HfTiHg in P4/nmm by PET-OMAD-S (machine-learned potential) → V/N 19.4 Å3/atom
Ba2AlNbO6 in P4/mmm by r²SCAN+rVV10 → V/N 12.8 Å3/atom
chalcopyrite copper gallium diselenide in I-42d by WC → V/N 21.7 Å3/atom [lab value: volume 21.76 Å³/atom (293 K, diffraction)]
SrAuZnSi2 in I-4m2 by DFT-PBEsol → V/N 18.8 Å3/atom
TaPtCu4 in F-43m by SevenNet-l3i5 (machine-learned potential) → V/N 13.1 Å3/atom
cupric oxide (CuO) in P4_2/mmc, +1.5% isotropic strain within the (100) plane by DFT-PBEsol → V/N 10.8 Å3/atom [lab value: unstrained CuO (C2/c): volume 10.11 Å³/atom (diffraction)]
CaPtGeSi2 in I4mm by vdW-DF3-opt2 → V/N 18.4 Å3/atom
Ta2V2Si4Sb3P in I4mm by BEEF-vdW → V/N 16.8 Å3/atom
Sb4SSeTe4 in Pm by DFT (LDA) → V/N 28.7 Å3/atom
RbLaO2 in P63/mmc by DFT-r2SCAN → V/N 19.8 Å3/atom [lab value: RbLaO2 (R-3m): volume 19.82 Å³/atom (diffraction)]
Ca2LaInO in P4/mmm by AM05 → V/N 23.7 Å3/atom
Mg3BN3 in P4/mmm, -2.4% uniaxial strain along [110] by DFT-r2SCAN → V/N 10.5 Å3/atom [lab value: unstrained Mg3BN3 (P63/mmc): volume 12.46 Å³/atom (diffraction)]
ScZrRuCo in P4mm by optPBE-vdW → V/N 16.5 Å3/atom
ZrTi2Se6 in R-3, +4.5% isotropic strain within the (0001) plane by HSE06+D3(BJ) → V/N 22.9 Å3/atom
CsLiCu2Br4 in I222, +1% uniaxial strain along [100] by MACE-MPA-0+D3(BJ) (machine-learned potential) → V/N 31.4 Å3/atom
ordered Sr0.5Ca0.5S3 in P-4 by CAM-B3LYP → V/N 22.3 Å3/atom
K2TlIn3Br6 in C2 by PET-OMat-S (machine-learned potential) → V/N 37.9 Å3/atom
Cu2CdPbS2Se2 in Fmm2 by HISS → V/N 23.4 Å3/atom
CsK2Au3Bi2 in R-3m by PET-OMAD-S (machine-learned potential) → V/N 31.5 Å3/atom
K4InBr5 in I4/m by PET-MAD-S 1.6+D3(BJ) (machine-learned potential) → V/N 35.3 Å3/atom
TaSi2C3 in P3m1, +1% strain applied along the [0001] axis by MACE-MPA-0 (machine-learned potential) → V/N 11.9 Å3/atom
Ag2ScInS4 in I-4 by PET-MAD-S 1.6 (machine-learned potential) → V/N 24.4 Å3/atom
WAl5 in R32 by EAM (force field) (remark: doubtful: it relaxed to a cell whose proportions differ from the given one's by over 8%) → V/N 17.0 Å3/atom
ScV2N3 in Immm by PET-MAD-S 1.6 (machine-learned potential) → V/N 9.4 Å3/atom